Computed values

When Ga_Zn in zinc(II) selenide (1 in every 16 substituted) is calculated with LDA, the largest local spin magnetic moment μ_spin is 0.279 μ_B.
We ran BLYP on the (110) surface plane of metallic lithium (Im-3m, No. 229) (slab thickness = 9.7 Å) and found that its surface energy σ is 0.34 J/m^2.
We ran GLLB-SC on SnSi2Ge3 (Imm2, No. 44) and found that its average electron effective mass is 0.28 m0.
Measurements on TiPd3 (Pm-3m) find a volume of 13.94 Å³/atom (diffraction). When L12 TiPd3 (Pm-3m, No. 221) is calculated with GGA-PBEsol, the atomic volume is 14.4 Å3/atom.
When the (11-20) surface plane of dicalcium nitride (R-3m, No. 166) (slab thickness = 3.6 Å) is calculated with r²SCAN, the electronic density of states near the Fermi level (within about 0.2 eV) is 0.362 states/eV per atom.
In the lab, CuCl (P63mc) shows a volume of 21.25 Å³/atom (diffraction). We ran MACE-MPA-0 (machine-learned potential) on wurtzite cuprous chloride and found that its atomic volume is 20.1 Å3/atom.
We ran PBE+D3(BJ) on Pt8S4SbSe11 (P3m1, No. 156) and found that its length of lattice vector a is 7.479 Å and its c-axis lattice parameter is 9.559 Å.
When the (110) surface plane of monoclinic cobalt monogermanide (slab thickness = 3.6 Å) is calculated with r²SCAN (remark: doubtful), the work function φ is 4.74 eV.
We ran GGA-PBEsol on La3In4Cl (I4/mcm, No. 140) and found that its electronic density of states near the Fermi level (within about 0.4 eV) is 0.447 states/eV per atom.
We ran RPBE on S_P in ordered AlP0.2As0.8 (R3m, No. 160) (1 in every 4 substituted) (remark: doubtful) and found that its total magnetic moment per cell is 0.254 μ_B and its largest local spin magnetic moment μ_spin is 0.010 μ_B.
We ran GGA-PBE on the (11-20) surface plane of SrMg2N2 (P-3m1, No. 164) (slab thickness = 5.5 Å) and found that its average nearest-neighbor distance is 2.202 Å, its slab thickness between the outermost nuclei is 3.857 Å and its shortest interatomic distance is 2.052 Å.
We ran GGA-PBEsol on VFeSb (F-43m) and found that its bulk modulus is 179 GPa.
When VSiC2 (P3m1) is calculated with GGA-PBEsol (remark: without LO-TO splitting), the top zone-centre optical mode is 799 1/cm.
We ran r²SCAN on the (110) surface plane of TaMoCo2 (Pmmm, No. 47) (slab thickness = 4.3 Å) and found that its work function φ is 4.80 eV.
We ran LDA on the (010) surface of ZrTiSi4 (Amm2) (5.4 Å film) (remark: doubtful: it includes the strain energy of another functional's geometry) and found that its surface energy σ is 2.37 J/m^2.
When WAu (Pm-3m, No. 221) is calculated with GGA-PBE (remark: doubtful), the ρ is 18.73 g/cm³.
When Pd12Zr2GeSi3 (P-6, No. 174) is calculated with PET-OMAD-S (machine-learned potential) (remark: doubtful: the cell and its end members may not have kept one structure), the energy relative to the composition-weighted average of Pd4GeSi and Pd4ZrSi in their P-6 forms is -11.45 meV atom⁻¹.
When the (11-20) surface of WAlN2 (P3m1) (6.0 Å film) is calculated with GGA-PBE, the surface energy σ is 1.26 J/m^2.
We ran PBE0@PBE on V_O× (next to 2 Ga and 1 In) in InGa2AlO6 (Cm, No. 8) (periodic cell with 30 atoms) and found that its theoretical largest gap near EF is 3.582 eV and its theoretical E_LUMO − E_HOMO is 3.582 eV.
When Li4SrPb3N4 (I-42m, No. 121) is calculated with GGA-PBE, the electronic density of states near the Fermi level (within about 0.4 eV) is 0.252 states/eV per atom and the frequency of the highest optical mode at Γ in the computed cell is 668.6 1/cm.
When a freestanding sheet of sodium hexachloroniobate (P21/c, No. 14) (2-layer) is calculated with LDA, the theoretical E_gap is 2.16 eV.
We ran GGA-PBEsol on the (100) surface of PtNiGeSi (Pmn21) (10.7 Å film) and found that its DOS(EF) is 0.319 states/eV per atom.
We ran HSE06@PBE on a freestanding sheet of Bi4SSeTe4 (C2/m, No. 12) (2-layer) and found that its ionization potential is 5.22 eV.
We ran RPBE on Zn_Mg× in ordered Mg0.5Zn0.5O (P-6m2, No. 187) (pure-element reservoirs, 32-atom supercell) (remark: doubtful: it includes the strain energy of another functional's geometry) and found that its ΔEf is 2.51 eV.